First-principles data

| compound | space group | case | theory | remark | computed smallest direct gap [eV] | expt. |
|---|---|---|---|---|---|---|
| ordered Mg0.5Hg0.5Br2 | - | sheet | HSE03 | - | 3.100 | - |
| cubic BaTiO3 | Pm-3m | +1% uniaxial strain along [110], other dimensions held | DFT (PBEsol) | - | 1.837 | unstrained BaTiO3 (Pm-3m): band gap = 3.41 eV (thermal gap from high-temperature equilibrium conductivity (above 600 C), conductivity minimum vs PO2) |
| TaN | I4_1md, no. 109 | -2% biaxial strain in the (001) plane | rev-vdW-DF2 | - | 1.057 | - |
| Ge2Si | Imm2, no. 44 | at 8 GPa | HSE06 hybrid DFT | - | 1.644 | - |
| GaN | - | at 12 GPa | HSE06@PBE | - | 3.672 | GaN (wurtzite, P63mc) at ambient pressure: band gap = 3.4 eV (optical) |
| wurtzite ZnSe | P6_3mc, no. 186 | - | rSCAN | - | 1.985 | band gap = 2.8 eV (wurtzite, 0 K, direct) |
| In5AlP5As | P3m1, no. 156 | - | HSE03 | - | 1.153 | - |
| ordered WSe1.75Te0.25 | P3m1, no. 156 | - | PBE+D3(BJ) | - | 1.191 | - |
| Ga4Sb3As | P-43m | +2% uniaxial strain along [001] | r2SCAN meta-GGA | doubtful: the gap is so narrow that the bands may be crossed or inverted | 0.207 | unstrained GaAs0.25Sb0.75 (alloy, F-43m): band gap = 0.68 eV (polycrystal, 300 K, optical) |
| LuBiAl2O6 | Fm-3m, no. 225 | on the lattice of LuYAl2O6 | PW91 | - | 2.761 | - |
| ordered Mg0.5Zn0.5Se | P3m1, no. 156 | - | PBE0@PBE | - | 3.389 | - |
| Hf2ZrSiO8 | Cm, no. 8 | on the lattice of Hf2ZrTiO8 | DFT-LDA | - | 3.039 | - |
| NaZnHCl2 | Pmmm, no. 47 | at 20 GPa | DFT (PBE) | - | 3.514 | - |
| GaAl2AsSb2 | P3m1, no. 156 | -2.25% biaxial strain in the (0001) plane, other dimensions held | GW (G0W0@PBE) | - | 0.871 | - |
| NaBaCeAsO6 | F-43m | - | PBE0 | - | 4.422 | - |
| Sc2AlIn3N6 | P1, no. 1 | at 5 GPa | DFT (PBE) | - | 1.797 | - |
| Cd3ZnS2Se2 | Pm, no. 6 | +2.4% biaxial strain in the (001) plane | HSE06@PBE | - | 1.645 | - |
| Zn6SeTe5 | P3m1, no. 156 | +2% uniaxial strain along [1-100], other dimensions held | r2SCAN meta-GGA | - | 1.148 | - |
| Sc2H3Br3 | R32, no. 155 | - | HSE06 hybrid DFT | - | 3.206 | - |
| calcite-type NiCO3 | - | -0.5% biaxial strain in the (0001) plane | WC | - | 1.570 | - |
| In2GaAlN4 | Pm | - | DFT (PBE) | - | 0.567 | - |
| MoO3 | - | sheet, +2.25% biaxial strain in its plane | DFT (PBE) | - | 2.891 | - |
| ZrGe3Si2N8 | C2, no. 5 | - | DFT (PBEsol) | - | 1.753 | - |
| ZrS2 | P-3m1, no. 164 | -2.25% biaxial strain in the (0001) plane | HSE06@PBE | - | 2.385 | - |